DFT results

compound & symmetry & case & functional & remark & highest phonon wavenumber at q = 0 (without LO–TO splitting) [cm⁻¹] & measured \\
\hline
NiAs-type AlP & P63/mmc & - & PET-OMat-S (machine-learned potential) & without LO-TO splitting & 396 & - \\
Mg3HgS4 & Cm, No. 8 & - & SevenNet-0 (machine-learned potential) & without LO-TO splitting & 314 & - \\
fluorite-type CoSi2 & Fm-3m, No. 225 & uniaxial [111] strain of -3% & PET-MAD-S 1.6 (machine-learned potential) & without LO-TO splitting & 333 & - \\
B20 CoSi & P213, No. 198 & -1% isotropic strain within the (001) plane & PBE & without LO-TO splitting & 436 & unstrained CoSi (B20 cubic, P213): highest zone-centre phonon = 423.4 cm⁻¹ (single crystal, 40 K, inelastic neutron scattering) \\
WO3 & Pm-3m, No. 221 & (001) biaxial strain, ε∥ = +1%, ε⊥ = 0 & AM05 & without LO-TO splitting & 565 & - \\
wurtzite GaP & P63mc, No. 186 & - & PET-OMat-S (machine-learned potential) & without LO-TO splitting & 349 & GaP (zinc blende, F-43m): highest zone-centre phonon = 367 cm⁻¹ (Raman spectroscopy) \\
Ti4NbN5 & I4/mmm & - & MACE-MPA-0 (machine-learned potential) & without LO-TO splitting & 536 & - \\
2H-GaS & - & (0001) biaxial strain, ε∥ = -2.25%, ε⊥ = 0 & PBE+D3 & without LO-TO splitting & 382 & unstrained GaS (β, P63/mmc): highest zone-centre phonon = 359.9 cm⁻¹ (298 K, A1g mode, Raman) \\
trigonal Se & - & - & PBEsol+D3 & without LO-TO splitting & 200 & highest zone-centre phonon = 233 cm⁻¹ (trigonal, vibrational spectroscopy) \\
alpha-Ti & P63/mmc & +1.5% biaxial strain in the (0001) plane, other dimensions held & PET-MAD-S 1.6 (machine-learned potential) & without LO-TO splitting & 183 & - \\
GaInN2 & P3m1, No. 156 & -1.5% isotropic strain within the (0001) plane & GFN1-xTB (tight binding) & without LO-TO splitting & 474 & - \\
InHF2 & P4/mmm, No. 123 & - & PBEsol & without LO-TO splitting & 1813 & - \\